Computed values

We ran PBE+D3(BJ) on ordered AlSe0.5S0.5 (P-6m2) and found that its density is 2.982 g/cm³, its mean distance to the nearest neighbour is 2.383 Å, its lattice constant a is 3.638 Å, its lattice constant c is 16.03 Å and its mean distance from the Al site to its 4 nearest neighbours is 2.428 Å.
We ran HSE06 hybrid DFT on AlN (uniaxial strain ∥ [0001]: +0.8%) and found that its calculated band gap is 5.4 eV. Experiment gives unstrained AlN (2H, P63mc) a band gap of 6.2 eV (300 K).
When CrFeAlSb (P21) (uniaxial strain ∥ [001]: +2%) is calculated with DFT (PBE), the longest distance from Cr to its first shell of neighbours is 3.191 Å and the mean transverse strain is -0.542 %.
We ran PET-OMat-S (machine-learned potential) on Y3Ag4 (R-3) and found that its formation energy is -0.3 eV/atom.
When CO2 (P42/mnm) (external pressure of 4.5 GPa) is calculated with DFT (PBE) (remark: without LO-TO splitting), the highest zone-center phonon frequency is 1139 cm-1. As measured, CO2 (alpha-CO2 (cubic), Pa-3) has a highest zone-centre phonon of 2344 cm⁻¹ (film, 65 K, infrared transmission spectroscopy).
When a sheet of MoSSe (-1% biaxial strain in its plane) is calculated with HSE06 hybrid DFT, the calculated band gap is 2.2 eV.
When Os4CdB4Pb (Cmmm) (lattice parameters set to Fe4CdB4Pb values) is calculated with DFT (PBE), the mean distance to the nearest neighbour is 2.155 Å and the mean distance from the Os site to its 6 nearest neighbours is 2.241 Å.
When a sheet of TaMoSe4 (+1.2% biaxial strain in its plane) is calculated with PBE+rVV10L, the density of states within about 0.2 eV of the Fermi level is 0.556 states/eV per atom.